First-principles data

ordered AgIn0.75Ga0.25O2 (P-3m1) by HSE06 -> calculated band gap 1.68 eV
r-BN (R3m) by DD-r²SCANH -> calculated band gap 6.37 eV; vs observed: optical gap = 5.95 eV (3-layer polytype, 8 K, micro-photoluminescence)
Zn2Cu2La (I4/mmm) by r2SCAN -> lattice constant a 4.118 Å, lattice constant c 10.68 Å, density 7.280 g/cm³, mean distance to the nearest neighbour 2.627 Å, shortest distance from Zn to its first shell of neighbours 2.506 Å, longest distance from Zn to its first shell of neighbours 2.506 Å
Pb4SnS2Te3 (Cm) by optB86b-vdW -> calculated smallest direct gap 0.462 eV
TiSn4S4Se6 (P3m1), P = 1 GPa by rVV10 -> volume 24.2 Å³/atom
PdCoTi4 (P4/mmm) by HSE06 -> calculated band gap 0.00 eV
Zr4Mo (I4/m), on the lattice of Ti4Mo by PBEsol -> density of states within about 0.2 eV of the Fermi level 1.043 states/eV per atom, Drude plasma energy (mean over directions) 6.326 eV, Drude plasma energy (in the basal plane) 5.966 eV, Drude plasma energy (along c) 6.991 eV, resistivity times mean free path, ρλ (mean over directions) 6.409 10⁻¹⁶ Ω m², resistivity times mean free path, ρλ (in the basal plane) 7.359 10⁻¹⁶ Ω m²
Al3RhY3Ge2 (P-62m) by PBEsol (remark: without LO-TO splitting) -> top optical phonon 344 cm-1
CoPtIrTi (Pmmm) by LAK -> density of states within about 0.2 eV of the Fermi level 0.459 states/eV per atom, mean Fermi velocity 4.535 10⁵ m/s
RhAuO2 (P6_3/mmc) by r2SCAN -> hole mass (harmonic mean over directions) 4.181 m_e
Ga2Al2LuN5 (R3m) by r2SCAN -> static permittivity 10.0
ordered Cd0.5Zn0.5Se (P-4m2), (001) biaxial strain, ε = +1% by PBEsol -> energy relative to the unstrained cell 0.746 meV/atom, mean in-plane stress, positive in tension 0.561 GPa
TaC2 (P6/mmm) by HSEsol -> calculated band gap 0.00 eV
L12 Mn3Ge, uniaxial [001] strain of +2.4%, laterally clamped by SCAN+rVV10 -> net moment 2.29 μB/atom; vs observed: unstrained Mn3Ge (D0_22, I4/mmm): saturation moment per atom = 0.23 μB (298 K, composition Mn3.4Ge)
MoTiW2Te8 (P3m1) by r²SCAN+rVV10 -> volume 26.2 Å³/atom
GaSrBS4 (P4/nbm) by PBEsol (remark: without LO-TO splitting) -> top optical phonon 643 cm-1